Computed values

Formula & Space group & observed & Method & Result \\
\hline
Cs$_{2}$CaCe$_{2}$S$_{6}$ & C2/m & - & r2SCAN+rVV10 & V/N 32.1 Å^3/atom \\
MnTe (manganese telluride) & P2$_{1}$/m & MnTe (P63/mmc): cohesive energy 3.03 eV per atom (heats of formation), formation enthalpy -109 kJ/mol (at 298 K, from electromotive forces at 300–450 K); MnTe (hexagonal, P63/mmc): density 6 g/cm³ (298 K) & r2SCAN+rVV10 & energy above the hull (EAH) 62 meV per atom; E$_{coh}$ 3.49 eV/atom; mass density 5.48 g cm⁻³; E$_{form}$ (SOC) -0.497 eV/atom \\